Calculated properties

Experimentally, KNbO3 (P4mm) has a volume of 12.98 Å³/atom (diffraction). cubic perovskite KNbO₃ was studied in GGA-PBE, where its volume equals 13.1 Å³ per atom.

AgBiOS (P4/nmm) was studied in GGA-PBE, where its volume equals 18.3 Å³ per atom.